With GGA-PBEsol, we obtain for Au4InSb3 (space group Cmmm, No. 65) a volume of 22.5 Å^3/atom.

With rev-vdW-DF2, we obtain for Hf4SeS3Te4 (space group Cm, No. 8) a volume of 26.5 Å^3/atom.

With r²SCAN, we obtain for Ti3SbTe6 (space group R-3) a volume of 29.5 Å^3/atom.

Calculations on MgCuZn2O4 (space group I-42m, No. 121) (P = 6 GPa) with CHGNet 0.3.0 (machine-learned potential) yield a volume of 11.7 Å^3/atom.

With HSE, we obtain for Ti3Rh6In2Sn (space group Immm) a volume of 15.3 Å^3/atom.

With r²SCAN, we obtain for Ga3Al2P4As (space group R3m, No. 160) (+0.5% equibiaxial strain in (0001)) a volume of 21.0 Å^3/atom.

Calculations on Al4CO4 (space group Cmc21, No. 36) (under uniaxial strain of +1% in the [100] direction) with MACE-MPA-0 (machine-learned potential) yield a volume of 12.6 Å^3/atom. Measurements on unstrained Al4CO4 (Cmc21) find a volume of 12.46 Å³/atom (diffraction).

With TPSS, we obtain for Sr2BiSbO4BrCl (space group Pm, No. 6) (P = 2 GPa) a volume of 21.5 Å^3/atom.

With r²SCAN, we obtain for MoCo4Al5 (space group P4/mmm, No. 123) a volume of 12.0 Å^3/atom.

With r²SCAN, we obtain for Hg7S2Te5 (space group R3m) (at 0.5 GPa) a volume of 32.4 Å^3/atom.

Calculations on NaAg3HfO4 (space group P-43m, No. 215) with SOGGA11 yield a volume of 22.3 Å^3/atom.

Calculations on BaTi2AlO6 (space group Cm) with GGA-PBEsol yield a volume of 11.0 Å^3/atom.

Calculations on RbMgNaTe2 (space group I-4m2) with PET-MAD-S 1.6 (machine-learned potential) yield a volume of 34.8 Å^3/atom.

With HSE06+D3, we obtain for C12H12N2Se2 (space group P-1, No. 2) a volume of 10.9 Å^3/atom.

With r²SCAN, we obtain for VNb (space group Pmm2, No. 25) a volume of 15.7 Å^3/atom.

Calculations on Nb2Si3C5 (space group I-4m2, No. 119) (-3.6% equibiaxial strain in (001)) with GGA-PBEsol yield a volume of 11.3 Å^3/atom.

Calculations on BeAs2 (space group P21/c, No. 14) (P = 5 GPa) with r²SCAN yield a volume of 18.2 Å^3/atom.

With GGA-PBEsol, we obtain for CoNiCu (space group P3m1, No. 156) (P = 4 GPa) a volume of 10.5 Å^3/atom.

Calculations on Mg2Ir3Ga (space group R-3m, No. 166) with HSE yield a volume of 16.0 Å^3/atom.

With r²SCAN, we obtain for perovskite LaInO3 a volume of 14.1 Å^3/atom. In the lab, it shows a volume of 13.97 Å³/atom (295 K, diffraction).

With GGA-PBEsol, we obtain for ZrSnSe2S2 (space group P-4, No. 81) (P = 1.5 GPa) a volume of 26.6 Å^3/atom.

Calculations on FePdTi2 (space group P4/mmm, No. 123) with MACE-MPA-0 (machine-learned potential) yield a volume of 14.4 Å^3/atom.

Calculations on LaPtGa2 (space group Cmmm, No. 65) with GGA-PBEsol yield a volume of 20.8 Å^3/atom.

With PET-OMat-S (machine-learned potential), we obtain for ordered Zn0.75Cd0.25Se (space group Cm, No. 8) a volume of 25.1 Å^3/atom.

With EAM (force field), we obtain for Ag2AuCu5 (space group Imma, No. 74) a volume of 14.2 Å^3/atom.

Calculations on ScZr2NbC4 (space group Imma, No. 74) with PET-OMAD-S (machine-learned potential) yield a volume of 12.1 Å^3/atom.

With r²SCAN, we obtain for Ti2ScN (space group R-3m) a volume of 15.0 Å^3/atom.

Calculations on BeHg3S2Te2 (space group R3m, No. 160) with GGA-PBEsol yield a volume of 26.6 Å^3/atom.

With HSE, we obtain for Pd5AuC2 (space group C2, No. 5) a volume of 13.4 Å^3/atom.

Calculations on NTe (space group Cmcm, No. 63) with rev-vdW-DF2 yield a volume of 18.9 Å^3/atom.

With EAM (force field), we obtain for PtCuAl (space group Imma, No. 74) (P = 2.5 GPa) (remark: doubtful: it relaxed to a cell whose proportions differ from the given one's by over 8%) a volume of 13.4 Å^3/atom.

With r²SCAN, we obtain for Sc2FeC2 (space group C2/m, No. 12) a volume of 13.3 Å^3/atom.